| formula | space group | system | expt. | method | remark | atomic volume [Å³ per atom] |
|---|---|---|---|---|---|---|
| Zn₄Mg₂Se₅Te | Cm, monoclinic | +1% biaxial strain in the (100) plane | - | r2SCAN meta-GGA | - | 25 |
| RuCo₄Ir₃ | Cm, monoclinic | - | - | r2SCAN meta-GGA | doubtful | 13 |
| PbCa₄SeI₂ | P2/m, monoclinic | - | - | DFT (PBEsol) | - | 32 |
| SnPtHf₆ | R3̄, rhombohedral | - | - | PET-MAD-S 1.6 (machine-learned potential) | - | 20 |
| Mg₄La₃Sr | P4/mmm, tetragonal | - | - | mBEEF | - | 32 |
| MgAs2O6 | P-31m | - | - | HSE06 hybrid DFT | - | 10 |
| ordered Nb₀.₅Ta₀.₅TiO₄ | C222, orthorhombic | - | - | r2SCAN meta-GGA | - | 12 |
| AlCsSe₂ | C2/c, monoclinic | - | - | DFT (PBEsol) | - | 33 |
| MoIrO₅ | Amm2, orthorhombic | at 8 GPa | - | r2SCAN meta-GGA | - | 13 |
| CoPtNi | P3m1 | -1.5% biaxial strain in the (11-20) plane | - | DFT (PBEsol) | - | 12 |
| Ga₅OsU | P4/mmm, tetragonal | - | - | r2SCAN meta-GGA | - | 18 |
| Ga₂Ni₄ErLa | P6̄m2, hexagonal | - | - | PET-OMat-S (machine-learned potential) | - | 17 |
| Pt₃W | Pm3̄n, cubic | - | - | EAM (force field) | - | 16 |
| CuFeAg₂P₂O₈ | P4̄, tetragonal | +1.5% uniaxial strain along [001] | - | revPBE0 | doubtful: it relaxed to a cell whose proportions differ from the given one's by over 8% | 15 |
| CuAg₂RuO₄ | P2/m, monoclinic | - | - | r2SCAN meta-GGA | - | 13 |
| SnInCu₆ | P6̄m2, hexagonal | +0.75% biaxial strain in the (0001) plane | - | r2SCAN meta-GGA | - | 14 |
| C3H12GaN | R3m | at 6 GPa | C3H12GaN (R3m) at ambient pressure: volume 9.78 Å³/atom (150 K, diffraction) | r2SCAN+D4 | - | 7 |
| TiS | P-6m2 | at 8 GPa | TiS (R-3m) at ambient pressure: volume 14.86 Å³/atom (diffraction) | DFT-LDA | - | 13 |
| Sc4CoPt2Pd | R-3m | - | - | r2SCAN meta-GGA | - | 17 |
| GaMnNi₂ | I4/mmm, tetragonal | - | - | DFT-LDA | - | 11 |
| BaZnO₂ (barium zincate) | P3₁21, trigonal | -2.4% biaxial strain in the (10-10) plane | unstrained BaZnO2 (P3121): volume 17.00 Å³/atom (diffraction) | DFT (PBEsol) | - | 16 |
| BaP₂O₄H₄ | Ccce, orthorhombic | +0.5% uniaxial strain along [001] | unstrained BaP2O4H4 (Ccce): volume 13.64 Å³/atom (296 K, diffraction) | MACE-MPA-0+D3(BJ) (machine-learned potential) | - | 14 |
| Zn₃Sb₂ (trizinc diantimonide) | P3̄m1, trigonal | - | - | r2SCAN meta-GGA | - | 22 |
| C2H3N | P21/c | - | volume 9.72 Å³/atom (293 K, diffraction) | r2SCAN+D3(BJ)-ATM | - | 10 |